formula; symmetry; system; method; remark; result; experimental value
rock-salt BaO; Fm-3m; +2.4% biaxial strain parallel to (001), zero out-of-plane strain; DSH; -; calculated smallest direct gap 4.713 eV; unstrained BaO (NaCl type, Fm-3m): smallest direct gap 3.98 eV (single crystal, 2 K, direct gap at X point)
potassium thorium copper sulfide (K2ThCu2S4); C2/m; +1.5% biaxial strain parallel to (100), zero out-of-plane strain; TM; -; calculated smallest direct gap 1.198 eV; unstrained K2ThCu2S4 (C2/m): band gap 2.17 eV (optical measurement)
rubidium lithium platinum oxide (Rb2Li2PtO4); C2/m; lattice parameters set to K2Li2PtO4 values; HISS; -; calculated smallest direct gap 4.163 eV; -
AgIn3P2Te2; P-4m2; -; DFT-HSE06; -; calculated smallest direct gap 0.754 eV; -
BeZn2S2Se; P3m1; -; DFT-HSE06; -; "calculated smallest direct gap 3.161 eV; hole mass (harmonic mean over directions) 0.388 m_e"; -
ScGaAl2N4; P-42m; -3% uniaxial strain along [001]; WC; -; calculated smallest direct gap 3.256 eV; -
ordered Sn0.125Si0.875; P-4m2; under biaxial strain of -1.2% in the (001) plane; GFN1-xTB (tight binding); doubtful: the gap is so narrow that the bands may be crossed or inverted; calculated smallest direct gap 0.458 eV; -
TaTe2H; R3m; -; rev-vdW-DF2; -; calculated smallest direct gap 1.607 eV; -
B4P3N; Imm2; -; evGW@r2SCAN; -; calculated smallest direct gap 1.456 eV; -
rock-salt CsF; Fm-3m; under uniaxial strain of +1.6% in the [001] direction; HSE06@PBE; -; calculated smallest direct gap 7.702 eV; -
strontium magnesium oxide (SrMg2O3); Immm; -; DD-RSH-CAM; -; calculated smallest direct gap 6.811 eV; -
Al3NPAs; Imm2; -; r2SCAN0; -; calculated smallest direct gap 2.146 eV; -
Ti4Ni4In2SbAs; I-4; -; PBEsol+U; doubtful: the gap is so narrow that the bands may be crossed or inverted; calculated smallest direct gap 0.149 eV; -
ordered MgS0.5Se0.5; I-42d; -; DD-RSH-CAM; -; calculated smallest direct gap 4.680 eV; -
tin zirconium fluoride (Sn2ZrF8); C2/m; under biaxial strain of -1.2% in the (001) plane; DD-RSH-CAM; -; calculated smallest direct gap 6.789 eV; -
AlBNP; Pmc21; -; DFT-HSE06; -; calculated smallest direct gap 1.924 eV; -
scandium tantalum oxide (ScTaO4); P2/c; lattice parameters set to ScBiO4 values; DFT-HSE06; -; calculated smallest direct gap 5.376 eV; -
SiP; P-3m1; under biaxial strain of +0.5% in the (0001) plane; DFT (LDA); -; calculated smallest direct gap 1.643 eV; unstrained SiP (Cmc21): band gap 1.71 eV
Cd2OSe; Pnma; on the lattice of Cd2OS; DFT-HSE06; -; calculated smallest direct gap 0.440 eV; -
Al2Te2BrI; Cm; -; DD-r2SCANH; -; calculated smallest direct gap 3.596 eV; -
MoSeTe; Pm; -; HSE06+D3(BJ); -; "calculated smallest direct gap 1.558 eV; shear modulus (Hill average) 44.71 GPa; Young's modulus (Hill average) 107.7 GPa; Poisson's ratio (Hill average) 0.204"; -
4H-ZnS; -; under uniaxial strain of +2% in the [11-20] direction; DFT-HSE06; -; calculated smallest direct gap 3.353 eV; unstrained ZnS (4H, P63mc): band gap 3.85 eV
Ba6ZrSe5S3; Fmm2; -; DFT-HSE06; -; calculated smallest direct gap 2.897 eV; -
rutile SnO2; -; under biaxial strain of +2% in the (100) plane; DFT-HSE06; -; "calculated smallest direct gap 2.682 eV; energy relative to the unstrained cell 8.892 meV/atom; mean in-plane stress, positive in tension 5.880 GPa"; unstrained SnO2 (tetragonal, P42/mnm): band gap 3.6 eV
NaK3ZrSe4; P-43m; -; r2SCAN0; -; calculated smallest direct gap 3.667 eV; -
In3AlP3Sb; R3m; -; HISS+SOC; -; calculated smallest direct gap 0.153 eV; -
Sr2SbH; P4/nmm; -; HSE12; -; calculated smallest direct gap 1.944 eV; -
Sn2GeSi5; P-42m; +4.5% uniaxial strain along [110]; DFT-HSE06; -; calculated smallest direct gap 0.500 eV; -
ZrOTe; P4/nmm; -; GLLB-SC; -; calculated smallest direct gap 1.622 eV; -
tin platinum sulfide (Sn2PtS6); C2/m; -; LDA (VWN); -; calculated smallest direct gap 1.256 eV; -
Bi2OSe2; Cmc21; -; revTPSS; -; calculated smallest direct gap 1.239 eV; -
In2Ga3P2As3; Imm2; under biaxial strain of +1% in the (001) plane; DFT-PBEsol; -; calculated smallest direct gap 0.239 eV; -